DFT results

TiW6Al in R-3m, No. 166
functional: r2SCAN+SOC
density of electronic states g(E) within roughly 0.2 eV on either side of the Fermi level: 0.611 states/eV per atom

InAl3As3Sb in Amm2
functional: r²SCAN
formation energy from the elements: -0.46 eV atom⁻¹

Ni5S in C2/m, No. 12
functional: r²SCAN
polycrystalline shear modulus in the Voigt-Reuss-Hill approximation: 64.81 GPa
Young's modulus E in the Hill approximation: 175.2 GPa
Poisson's ratio (Hill): 0.352
longitudinal sound speed in the polycrystalline material: 5.796 km/s
polycrystalline shear wave velocity: 2.769 km/s
Debye temperature derived from elastic moduli: 421.3 K

Ca2FeMoO6 in Fm-3m, No. 225
functional: LAK
total magnetic moment per atom: 0.12 μB per atom
measured: Ca2FeMoO6 (P21/c): net moment 0.36 μB/atom (give or take 0.1, with Fe on 4% of the Mo sites, at 5 K, by SQUID magnetometry, on a polycrystal)